First-principles data

PET-OMAD-S (machine-learned potential) run on intermetallic NbRh [P2_1/m, monoclinic] finished: volume = 15.5 Å³/atom; vs measured: NbRh (P4/mmm): volume = 15.38 Å³/atom (diffraction)
r2SCAN+rVV10 run on LaZnSi [P63/mmc] finished: density of states within about 0.4 eV of the Fermi level = 0.569 states/eV per atom